Compound & Symmetry & System & Theory & Calculated bandgap energy [eV] & experiment \\
\hline
AuCuSn$_{2}$ & P$\bar{3}$1m & +2.4% [1$\bar{1}$00] uniaxial strain, lateral dimensions fixed & PBE+D3(BJ) & 0.00 & - \\
HfSi$_{3}$O$_{8}$ & Fmm2 & under an applied pressure of 3 GPa & HSE06@PBE & 6.55 & - \\
Ir$_{3}$Co$_{3}$Al$_{2}$ & P$\bar{6}$m2 & - & vdW-DF2 & 0.00 & - \\
KCuMoN$_{2}$ & P$\bar{4}$m2 & ε_[100] = -1.5%, uniaxial & vdW-DF2 & 0.00 & - \\
molybdenum triselenide (MoSe$_{3}$) & Pm$\bar{3}$m & - & r2SCAN & 0.00 & - \\
BiSbTe$_{3}$ & R3m & (0001) biaxial strain, ε$_{∥}$ = -2.25%, ε$_{⊥}$ = 0 & r2SCAN+rVV10+SOC & 0.00 & - \\
CuAlCl$_{2}$Br$_{2}$ & Cm & ε_[010] = +2%, uniaxial & LDA & 1.41 & unstrained CuAlCl2Br2 (alloy, P-42c): optical gap = 4.39 eV (diffuse reflectance onset) \\
In4S3Te3 & C2/m & -2% biaxial strain in the (100) plane & LDA & 0.00 & - \\
Cs$_{2}$CaH$_{2}$Cl$_{2}$ & P4/mmm & - & HSE06 & 4.93 & - \\
MgZn$_{3}$S$_{2}$Se$_{2}$ & P3m1 & +3% [1$\bar{1}$00] uniaxial strain, lateral dimensions fixed & PBE0@PBE & 3.24 & - \\
InGa$_{2}$P$_{3}$ & I$\bar{4}$m2 & +2.25% (110) biaxial strain & HSE06@PBE & 1.76 & - \\
tin monoxide (SnO) & P4/nmm & in the PbO lattice & rev-vdW-DF2 & 1.12 & unstrained SnO (P4/nmm): band gap = 0.7 eV (indirect, optical absorption) \\
β-silicon nitride & - & [11$\bar{2}$0]–[1$\bar{1}$00] shear strain: +0.75% & PBE & 4.24 & unstrained Si3N4 (amorphous): band gap = 5.0 eV (298 K) \\
HfSnS$_{4}$ & P$\bar{3}$m1 & - & HSE06 & 1.73 & - \\
Ru$_{2}$GeSi & Pmc2$_{1}$ & - & PBE & 0.00 & RuSi0.5Ge0.5 (alloy, P213): band gap = 0.2 eV (electrical transport) \\
manganese(II) sulfate (MnSO$_{4}$) & Cmcm & ferromagnetic & PBEsol & 1.22 & - \\